DFT results

Q: What does PBE give for NaNCO [R3m]?
A: The formation energy from the elements is -0.95 eV/atom.
Experiment gives it a formation enthalpy of -405 kJ/mol (298.15 K, critically evaluated thermochemical data).

Q: What does PBE give for MgZnSe2 [Cm]?
A: The formation energy from the elements is -0.97 eV/atom.

Q: What does PBE give for Ru3Ir [P-6m2] (remark: doubtful: it includes the strain energy of another functional's geometry)?
A: The formation energy from the elements is -0.02 eV/atom.

Task: estimate the r2SCAN result for ScAuAl [P63mc].
Answer: formation energy from the elements -0.81 eV/atom

Q: What does PBEsol give for Pt3Cu [P-6m2]?
A: The formation energy from the elements is -0.04 eV/atom.

Q: What does PBEsol give for ZrTa2C3 [I4/mmm]?
A: The formation energy from the elements is -0.77 eV/atom.

Q: What does revTPSS give for CaBr2 [Fm-3m]?
A: The formation energy from the elements is -2.13 eV/atom.
When CaBr2 (orthorhombic, Pnnm) is measured, the formation enthalpy is -672.4 kJ/mol (298 K).

Q: What does LDA give for ScCuS2 [P3m1]?
A: The formation energy from the elements is -1.46 eV/atom.

Q: What does LDA give for BaPb3Se4 [Pm-3m]?
A: The formation energy from the elements is -0.88 eV/atom.

Task: estimate the PBEsol result for VPd2 [Immm].
Answer: formation energy from the elements -0.31 eV/atom

Task: estimate the SevenNet-0 (machine-learned potential) result for YPt2 [Fd-3m].
Answer: formation energy from the elements -1.10 eV/atom

Q: What does PBE give for KInS2 [R-3m]?
A: The formation energy from the elements is -0.93 eV/atom.